Computed values

Crystal & Space group & Method & Formation energy from the elements [eV/atom] & experiment \\
\hline
SnF$_2$ & Pna2$_1$ & r²SCAN & -2.37 & SnF2 (monoclinic, C2/c): formation enthalpy = -649 kJ/mol \\
Bi$_2$Ir$_2$Cs & I4/mmm & r²SCAN & -0.09 & - \\
Ga$_4$Na & I4/mmm & r²SCAN & -0.18 & - \\
TaRbB$_6$O$_{12}$ & P2$_1$3 & r²SCAN+rVV10 & -2.65 & - \\
Li$_2$SiS$_3$ & Cmc2$_1$ & HSE06 & -1.17 & - \\
BiSbCl$_4$ & I4 & r²SCAN+rVV10 & -0.92 & - \\
Nb$_2$PbO$_6$ & P-31m & r²SCAN & -2.58 & - \\
AgY & Pm-3m & r²SCAN & -0.32 & formation enthalpy = -53.6 kJ/mol \\